Calculated properties

In experiments on RbFeSe2 (C2/c), the ordered moment is 2.66 μB (powder, for Fe, neutron diffraction). According to PBEsol, RbFeSe2 (I-4m2) (remark: not the ground state) has a C12 of 12.45 GPa, a C13 of 21.49 GPa, a C33 of 45.99 GPa, a C44 of 23.34 GPa, a largest on-site spin moment of 1.103 μB and a Poisson's ratio (Voigt–Reuss–Hill average) of 0.232.

According to PBEsol, CsAuClF2 (C2/m) has a formation enthalpy of -1.53 eV atom⁻¹.

According to SevenNet-l3i5 (machine-learned potential), Ti6WMoC4 (R3m) has a bulk modulus B_0 of 177 GPa.

At the GFN1-xTB (tight binding) level, 2H-WSe2 (P63/mmc) (+3% shear strain between [11-20] and [0001]) shows a strain-induced change in total energy of 0.873 meV per atom and a shearing stress of 0.474 GPa.

At the MACE-MPA-0 (machine-learned potential) level, Ca3AgGa2 (P4/mmm) shows a formation enthalpy of -0.41 eV atom⁻¹.

At the PBEsol level, Be3HgZn2Te6 (P3m1) shows a bulk modulus B_0 of 52 GPa.

At the HSE06 level, TaCu (P4/mmm) shows a computed band gap of 0.00 eV.

According to HSE06, NiSn2 (Fm-3m) has a Voigt–Reuss–Hill shear modulus of 36.84 GPa, a Hill-averaged Young's modulus of 97.85 GPa, a Poisson's ratio (Voigt–Reuss–Hill average) of 0.328, an isotropic aggregate V_P of 4.181 km s⁻¹, a speed of sound (shear waves, polycrystal) of 2.115 km s⁻¹ and a Θ_D (elastic) of 260.5 K.